According to PBEsol, Mo substituting for Nb (site 2 of 2) in Ta2Nb3CN4 (P-6m2) (1 in 12) has a substitution energy of 1.1 eV.

At the r²SCAN level, gallium substituting for silicon (3-fold site) in ZrPtSi₂ (Cmcm, No. 63) (1 in 36) shows a density of states within about 0.4 eV of the Fermi level of 0.238 states/eV per atom.

At the HSE06 level, cotunnite-type CaF₂ shows a volume of 13 Å³ per atom. In experiments on CaF2 (Fm-3m), the volume is 13.59 Å³/atom (diffraction).

According to TM, ScPtIn₂ (I4/mmm, No. 139) (remark: doubtful: it includes the strain energy of another functional's geometry) has a formation energy of -0.6 eV per atom.

According to HSE06, LaAu₂Zn₂ (I4/mmm, No. 139) has a density of states within about 0.4 eV of the Fermi level of 0.460 states/eV per atom.

At the HSE12s level, a neutral Ni vacancy in CaSc4NiO8 (R3m) (56-atom cell) shows a calculated gap between filled and empty levels of 2.312 eV, a net spin moment of the cell of 4 μB and a largest spin moment on one atom of 1.768 μB.

According to r²SCAN, a neutral vacant indium site in YNi₄In (F-43m, No. 216) (24-atom cell) has a density of states within about 0.4 eV of the Fermi level of 0.792 states/eV per atom.

According to r²SCAN, a neutral Na vacancy (site 2 of 2) in NaYO2 (C2/c) (32-atom cell, from the pure elements) (remark: doubtful: it includes the strain energy of another functional's geometry) has a formation energy of 4.4 eV.

At the PBEsol level, the (001) surface of RbNaMgO2 (C2/c) (9.3 Å film) shows a surface energy of 0.7 J/m².

At the r²SCAN level, lead substituting for gallium (5-fold site) in EuCuGa₃ (I4mm, No. 107) (1 in 15) (remark: not the ground state) shows a density of states within about 0.4 eV of the Fermi level of 1.246 states/eV per atom, a spin polarisation near the Fermi level of 74.06 %, a net spin moment of the cell of 34.46 μB and a largest spin moment on one atom of 6.812 μB.

According to PBEsol, RuCu₂Al₆ (11-20) (P-3m1, No. 164) (8.1 Å film) has a work function of 4.5 eV.

At the r²SCAN level, a neutral Mo-on-Cr antisite in Hf2Mo3Cr (R-3m) (24-atom cell) shows a density of states within about 0.4 eV of the Fermi level of 0.566 states/eV per atom.

According to r2SCAN+rVV10, MnFe₂Ni (11-20) (P3m1, No. 156) (6.1 Å film) has a net magnetic moment of 2.6 μB per atom.

At the PBEsol level, Ca₆Pd₂Ge (P31m, No. 157) shows a density of states within about 0.4 eV of the Fermi level of 0.612 states/eV per atom.

At the HSE06 level, CaAg₄Zn₂ (101) (I4/mmm, No. 139) (12.5 Å film) shows a density of states within about 0.2 eV of the Fermi level of 0.262 states/eV per atom.

At the AM05 level, La substituting for Sr in Sr2CoMoO6 (I4/m) (1 in 6) (remark: not the ground state) shows a density of states within about 0.4 eV of the Fermi level of 0.314 states/eV per atom, a spin polarisation near the Fermi level of -84.28 %, a net spin moment of the cell of 8 μB and a largest spin moment on one atom of 2.474 μB.

According to r²SCAN, BaPdZn₂ (001) (Cmcm, No. 63) (11.3 Å film) has a density of states within about 0.2 eV of the Fermi level of 0.462 states/eV per atom.

According to r²SCAN, Zr₄C₂TeSe (P-6m2, No. 187) has a density of states within about 0.4 eV of the Fermi level of 0.239 states/eV per atom.

According to r²SCAN, Sc₃GaAlN₅ (R3m, No. 160) has a lattice constant a of 3.102 Å and a lattice constant c of 37.47 Å.

At the r²SCAN level, mercury substituting for aluminum (next to 4 P) in InAl₂P₂Sb (Imm2, No. 44) (1 in 10) shows a lattice constant a of 4.037 Å, a lattice constant b of 4.175 Å, a lattice constant c of 17.88 Å, a mean distance from the doped site to its 4 nearest neighbours of 2.588 Å and a change in volume per atom of 1.103 %.

At the r²SCAN level, Cd4LaGd3Pd8 (Pm-3m) (remark: doubtful: it includes the strain energy of another functional's geometry) shows a formation energy of -0.7 eV per atom.

According to r2SCAN+SOC, chlorine substituting for tellurium (next to 3 Hg and 1 Mg) in MgHg₂STe₂ (Cm, No. 8) (1 in 12) (remark: doubtful: it includes the strain energy of another functional's geometry) has a substitution energy of -0.5 eV.

According to r²SCAN, a neutral phosphorus antisite on the arsenic site in Al₃PAsSb (C222, No. 21) (72-atom cell) has a mean outward shift of the defect site's first shell of neighbours of -0.062 Å and a largest shift of a host atom of 0.067 Å.

According to MACE-MPA-0 (machine-learned potential), Mo substituting for Cr in CaCrNiAs2 (I-4m2) (1 in 5) has a substitution energy of 0.3 eV.

At the r²SCAN level, HfZr₂Ti₂N₅ (Immm, No. 71) shows a lattice constant a of 3.145 Å, a lattice constant b of 4.460 Å and a lattice constant c of 15.73 Å.

According to TASK, neutral hydrogen in an interstitial position in CdHgZn₄S₆ (P3m1, No. 156) (36-atom cell) has a net spin moment of the cell of 1 μB and a largest spin moment on one atom of 0.218 μB.

According to PBEsol, a neutral vacant tantalum site (next to 8 Ta) in Ta₃W (P4/mmm, No. 123) (32-atom cell, W-rich) has a formation energy of 2.8 eV.

At the PBEsol level, Sc₄TiO₄Se₄ (C2/m, No. 12) shows a density of states within about 0.4 eV of the Fermi level of 0.106 states/eV per atom, a shear modulus (Hill average) of 42.27 GPa, a Young's modulus (Hill average) of 109.2 GPa, a Poisson's ratio (Hill average) of 0.292, a longitudinal speed of sound in a polycrystal of 5.458 km/s and a transverse speed of sound in a polycrystal of 2.958 km/s.

According to PBE0, iron substituting for zinc in KLiZnO₂ (C2/m, No. 12) (1 in 6) (remark: doubtful) has a calculated widest gap near the Fermi level of 2.973 eV.

According to HSE06, LiAgSO₄ (100) (I-4, No. 82) (12.7 Å film) has an ionization potential of 8.0 eV.

According to r2SCAN+D4, Hg₃S₂Se (11-20) (P3m1, No. 156) (4.2 Å film) has a calculated band gap of 1.4 eV.

According to HSE06, carbon substituting for sulfur (3-fold site) in Al₅S₈ (F-43m, No. 216) (1 in 32) has a substitution energy of -0.8 eV.